Crystal & Symmetry & System & Theory & Result & measured \\
\hline
AgCu2 & Cmcm & +3% shear strain between [100] and [010] & DFT (PBEsol) & density of states within about 0.2 eV of the Fermi level 0.307 states/eV per atom; energy relative to the unstrained cell 2.510 meV/atom; shear stress 2.012 GPa & - \\
keatite (SiO$_{2}$) & - & - & Vashishta (force field) & volume 14 Å³ per atom & volume 13.34 Å³/atom (diffraction) \\
La$_{2}$Te$_{3}$ & Fddd & - & DFT (PBEsol) & volume 40 Å³ per atom & - \\
Mg$_{5}$Ni$_{6}$Al & Immm & - & DFT (PBEsol) & bulk modulus 104 GPa & - \\